DFT results

Crystal	Space group	Case	Method	Remark	net spin moment [μB/atom]	experiment
tetragonal CoHgC4N4Se4	I-4	-	WC	-	0.2	-
triclinic C12H11Cl3CoN6	P-1	at 3 GPa	HSE06+D3(BJ)	-	0.1	-
monoclinic Ni5PtCoPd3	Pm	biaxially strained by +1.5% in the (001) plane	PBEsol	-	0.7	-
tetragonal NiBa3N2O	P4/mmm	-	LDA	-	0.2	-
cubic CoRhMnGe	F-43m	-2% uniaxial deformation along [111]	HSE06	-	1.3	CoRhMnGe (LiMgPdSn-type (Y-type) cubic Heusler, F-43m): saturation moment per atom = 1.225 μB (5 K, vibrating sample magnetometry up to 50 kOe)
orthorhombic ZnCuCoMg	Pmmm	cell parameters taken from MgRhCuZn	LDA	-	0.0	-
orthorhombic FeNa2H4	Fmmm	moments aligned in the same direction	SOGGA	-	0.1	-
CoNi	Pnma	-	HSEsol	doubtful: it relaxed to a cell whose proportions differ from the given one's by over 8%	1.4	Co0.5Ni0.5 (alloy, fcc, Fm-3m): saturation moment per atom = 1.173 μB (298 K)
cubic MoMnBa2O6	Fm-3m	-	AK13	doubtful: the result may owe much to the strain of another method's geometry	0.4	-
tetragonal Co3Ti5	P4/mmm	at 6 GPa	LDA	doubtful: the result may owe much to the strain of another method's geometry	0.0	-
tetragonal Pd12Pt3Fe	P4/mmm	-	PBEsol	-	0.3	-
TaMn2In	P4/mmm	spins ferromagnetic	r2SCAN	-	1.4	-
Ni7Al	Fm-3m	-	PBEsol	-	0.3	-
rhombohedral Al3VZr2	R-3m	spin-polarized, FM	WC	-	0.0	-
Co2Pt3Ni2	I4mm	+1.2% uniaxial strain along [110]	PBEsol	-	0.8	-
Mo4MnGaSe8	F-43m	-1% biaxial strain in the (111) plane	BEEF-vdW	-	0.3	-
tetragonal AlNiCoNb	P42/mmc	-	PBEsol	doubtful	0.2	-
tetragonal RuFeV2Ta4	P4/mmm	-	PBEsol	-	0.0	-
rhombohedral AlNiSc2O6	R3	-	HSE06	-	0.1	-
monoclinic NiTa3O8	Cm	-	MS0	-	0.2	-
monoclinic Co7Cr3	C2/m	cell parameters taken from Cr3Ir7	r2SCAN	-	2.2	-
tetragonal CrBaS2	P4/nmm	biaxially strained by +3% in the (001) plane	WC	-	1.0	-
cubic AlMn	Pm-3m	+2.4% equibiaxial strain in (001), other strain components zero	r2SCAN	-	1.7	-
hexagonal SnPt2U	P63/mmc	biaxially strained by +0.8% in the (0001) plane	HSE06	-	0.5	-